First-principles data

Crystal & Symmetry & Theory & Remark & Result & experiment \\
\hline
NdGeSi & #74 & DFT-PBE & - & lattice constant a 4.136 Å; lattice constant b 4.284 Å; lattice constant c 14.75 Å; density 6.227 g/cm³; mean distance to the nearest neighbour 2.664 Å; shortest distance from Si to its first shell of neighbours 2.364 Å & - \\
titanium disilicide & #139 & PW91 & doubtful: it includes the strain energy of another functional's geometry & energy of formation -0.34 eV per atom & TiSi2 (Fddd): formation enthalpy = -170.9 kJ/mol (powder, high-temperature calorimetry) \\